Crystal	Space group	observed	Functional	Calculated band gap [eV]
orthorhombic calcium magnesium silicide (CaMgSi)	Pnma, orthorhombic	band gap = 0.26 eV (photoemission)	B3LYP	0.87